[DFT (PBEsol)] FeIr3 (space group P63/mmc), on the lattice of MoIr3: net spin moment = 0.7 μB/atom
[hybrid DFT (HSE06)] tetragonal UMn2Ge2 (space group I4/mmm, No. 139), biaxially strained by +2.4% in the (001) plane: net spin moment = 2.2 μB/atom; vs observed: unstrained UMn2Ge2 (I4/mmm): saturation moment per atom 1.23 μB (single crystal, pulsed-field magnetisation along the easy c axis)
[MS-B86bl] monoclinic TiV2NbO8 (space group P2/m, No. 10), pressurized to 2.5 GPa: net spin moment = 0.2 μB/atom
[HSE12] rhombohedral Ca2OsBiO6 (space group R-3, No. 148), biaxially strained by -1% in the (0001) plane: net spin moment = 0.3 μB/atom
[DFT (r2SCAN)] Gd4SnPTe2 (space group P2/m): net spin moment = 3.5 μB/atom
[DFT (PBEsol)] monoclinic MnCoSi (space group Cm, No. 8) (remark: not the ground state; doubtful): net spin moment = 0.0 μB/atom
[rev-vdW-DF2] orthorhombic NdSe3 (space group Cmcm, No. 63), lattice fixed to that of NdTe3: net spin moment = 0.7 μB/atom
[PBEsol+SOC] cubic Ni2O3 (nickel(III) oxide) (space group Ia-3, No. 206): net spin moment = 0.0 μB/atom
[DFT (PBEsol)] tetragonal FeZn (space group P4/mmm, No. 123): net spin moment = 1.1 μB/atom
[LDA+U] Cu2CoCrO4 (space group P-3m1), spins up-up-down: net spin moment = 0.1 μB/atom
[DFT (LDA)] tetragonal Mn2SiSe4 (space group I-42m, No. 121): net spin moment = 0.0 μB/atom
[DFT (LDA)] tetragonal LiFeO2 (lithium iron(III) oxide) (space group I4_1/amd, No. 141), ↑↓↑↓ spin order: net spin moment = 0.0 μB/atom
[DFT (PBEsol)] tetragonal Nb2CoIrPt8 (space group P-4m2, No. 115) (remark: doubtful: two programs disagree under PBEsol): net spin moment = 0.1 μB/atom
[DFT (r2SCAN)] monoclinic RhAgP2O8 (space group C2/m, No. 12), biaxially strained by +3% in the (001) plane (remark: doubtful): net spin moment = 0.1 μB/atom
[AM05+U+SOC] monoclinic BiCrBr6 (space group C2, No. 5): net spin moment = 0.4 μB/atom
[DFT (r2SCAN)] Mn3SeO8 (space group P2) (remark: not the ground state): net spin moment = 0.8 μB/atom